{"formula": "Mg2CdHgI8", "sg": "Pm, #6", "xc": "PET-MAD-S 1.6+D3(BJ) (machine-learned potential)", "Hill shear modulus [GPa]": 5.73, "aggregate Young's modulus Y (VRH) [GPa]": 14.93, "highest Gamma-point phonon wavenumber of the calculated cell [cm^-1]": 301.5, "ΔE_mix vs. P21/m MgHgI4 and P21/m MgCdI4 [meV per atom]": 0.356}
{"formula": "AgCuAl", "sg": "C2/m", "case": "(100) surface, 19.7 Å film", "xc": "PBEsol", "vacuum work function [eV]": 4.6}
{"formula": "In4TeSe2S", "sg": "Cm", "case": "sheet, 1 layer", "xc": "HSE06@PBE", "theoretical Eg (direct) [eV]": 2.005}
{"formula": "LiC", "sg": "Immm", "case": "neutral Li vacancy, under -1.2% of biaxial strain in the (001) plane, 32-atom cell, Li-rich", "xc": "PBE", "remark": "doubtful: it includes the strain energy of another functional's geometry", "ΔEf [eV]": 4.1}
{"formula": "Ge3Si5", "sg": "Pmm2, #25", "xc": "HSE06@PBE", "theoretical largest spacing between adjacent energy levels near the Fermi level [eV]": 0.929, "theoretical E_LUMO − E_HOMO [eV]": 0.929}
{"formula": "C14 SrMg2", "xc": "PBE", "DOS within ~0.4 eV of EF [states/eV per atom]": 0.782}
{"formula": "CoSBr", "sg": "Pmmn, #59", "xc": "rev-vdW-DF2", "a [angstrom]": 3.388, "b-axis lattice constant [angstrom]": 4.394, "lattice constant c [angstrom]": 7.844, "ρ [g/cm^3]": 4.860, "average distance from each atom to its closest neighbor [angstrom]": 2.287, "average spacing between adjacent layers [angstrom]": 7.844}
{"formula": "Ga2NAs", "sg": "R3m, #160", "xc": "PET-OMAD-S (machine-learned potential)", "volume per atom [Å³ per atom]": 17}
{"formula": "rutile-type RhO2", "xc": "LDA", "remark": "doubtful: it includes the strain energy of another functional's geometry", "formation energy [eV atom⁻¹]": -1.1, "expt.": "formation enthalpy -245 kJ/mol (extrapolated from measurements at 850 to 1,050 K, at 298 K, from a solid-state electrochemical cell's emf)"}
{"formula": "TiPtGe", "sg": "R3m, #160", "case": "biaxially strained by -0.5% in the (111) plane", "xc": "PBEsol", "a [angstrom]": 4.165, "lattice constant c [angstrom]": 10.29}
{"formula": "B11SiAs2", "sg": "Cm", "case": "middle pair", "xc": "RPBE", "remark": "doubtful: it includes the strain energy of another functional's geometry", "pair association energy (negative favors association) [eV]": 1.101}
{"formula": "zinc-blende GaN", "case": "(110) face, 8.0-Å-thick slab", "xc": "LDA", "theoretical energy gap [eV]": 1.3, "expt.": "bulk GaN (zincblende, F-43m): band gap 3.3 eV (low temperature)"}
{"formula": "Ta2NbN3", "sg": "P-6, #174", "case": "neutral nitrogen monovacancy (V_{N}), 36-atom supercell, referenced to the pure elements", "xc": "PBE", "remark": "doubtful: it includes the strain energy of another functional's geometry", "ΔEf [eV]": 2.9}
{"formula": "Co2Si-type Ni2Ge", "case": "(001) face, 3.6-Å-thick slab", "xc": "PET-OMat-S (machine-learned potential)", "surface energy [J/m²]": 1.5}
{"formula": "GeSb2SeTe3", "sg": "R3m, #160", "case": "free-standing 2D crystal, 1L", "xc": "LDA", "cleavage energy Ecl [J/m²]": 0.3}
{"formula": "BiSbSeTe2", "sg": "R3m, #160", "case": "free-standing 2D crystal, 3L", "xc": "PBE+D3(BJ)", "remark": "doubtful", "electron affinity [eV]": 4.1}
{"formula": "beta-BeO", "case": "(001) face, 12.1-Å-thick slab", "xc": "PBE+D3", "theoretical Eg (direct) [eV]": 5.488, "expt.": "bulk BeO (P63mc): band gap 10.59 eV (ground-state structure, not zinc-blende; at Γ)"}
{"formula": "low cristobalite (SiO2)", "case": "neutral oxygen monovacancy (V_{O}), calculated in a cell of 24 atoms", "xc": "PBE", "remark": "doubtful", "maximum host-atom displacement Δr_max [angstrom]": 0.923}
{"formula": "InTe", "sg": "R3m", "xc": "HSE06@PBE", "theoretical energy gap [eV]": 0.7, "expt.": "InTe (I4/mcm): band gap 0.22 eV (polycrystal, optical absorption)"}
{"formula": "CuBiTeSe", "sg": "Pmc2_1, #26", "case": "(010) face, 13.1-Å-thick slab", "xc": "PBE", "electron affinity [eV]": 4.5}
{"formula": "Sr2SnTiO6", "sg": "P4mm", "xc": "PBE", "formation energy [eV atom⁻¹]": -2.7}
{"formula": "TaCd3", "sg": "P4/mmm", "case": "Ti substituting for Ta, under +0.5% of biaxial strain in the (001) plane, 1 in 8", "xc": "WC", "DOS within ~0.4 eV of EF [states/eV per atom]": 0.443}
{"formula": "P4Se5S", "sg": "Cm", "xc": "r2SCAN+D4", "remark": "doubtful: the cell and its end members may not have kept one structure", "ΔE_mix vs. C2/m P2Se3 and C2/m P2S3 [meV per atom]": 11.61}
{"formula": "Si2GeSn", "sg": "P3m1, #156", "case": "(11-20) face, 4.1 Å thick hydrogen-passivated film", "xc": "r2SCAN", "electron affinity [eV]": 2.5}
{"formula": "Cd2ZnS2Se", "sg": "P3m1, #156", "case": "(11-20) face, 8.3-Å-thick slab", "xc": "Stillinger-Weber (force field)", "surface energy [J/m²]": 0.9}
{"formula": "Nb2C", "sg": "P-3m1, #164", "xc": "PBE", "DOS within ~0.2 eV of EF [states/eV per atom]": 0.461, "mean carrier speed at the Fermi energy [10⁵ m/s]": 2.998}
{"formula": "PdNiSi2", "sg": "Pmc2_1, #26", "case": "(010) face, 17.5-Å-thick slab", "xc": "PBE", "DOS within ~0.2 eV of EF [states/eV per atom]": 0.406}
{"formula": "Al2Ga4P3As3", "sg": "P1, #1", "xc": "PET-MAD-S 1.6 (machine-learned potential)", "Hill shear modulus [GPa]": 43.71, "aggregate Young's modulus Y (VRH) [GPa]": 109.0, "highest Gamma-point phonon wavenumber of the calculated cell [cm^-1]": 410.3, "ΔE_mix vs. R3m Al2PAs and R3m Ga2PAs [meV per atom]": 1.687, "νH": 0.247, "estimated Vickers hardness (empirical correlation) [GPa]": 6.601}
{"formula": "4H-SnS2", "sg": "P63mc", "case": "sheet, 1 layer", "xc": "LDA", "electron affinity [eV]": 5.5, "expt.": "SnS2 (P-3m1): electron affinity 4.2 eV"}
{"formula": "WGeSi", "sg": "I4mm, #107", "case": "indium on the germanium site (In_{Ge}), 1 in every 9 substituted", "xc": "PBEsol", "a [angstrom]": 3.268, "lattice constant c [angstrom]": 8.094, "doped-site bond distance d_avg, averaged over the 10 nearest neighbours [angstrom]": 2.732, "volumetric strain based on volume per atom [%]": 1.650}
{"formula": "Hf4Zr6AlVN12", "sg": "C2, #5", "xc": "SevenNet-0 (machine-learned potential)", "formation energy [eV atom⁻¹]": -1.6}
{"formula": "Sn", "sg": "Imma", "case": "(100) surface, 14.4 Å film", "xc": "PBE", "remark": "doubtful: the k-mesh, or the interpolation on it, may be too coarse", "DOS within ~0.2 eV of EF [states/eV per atom]": 0.630}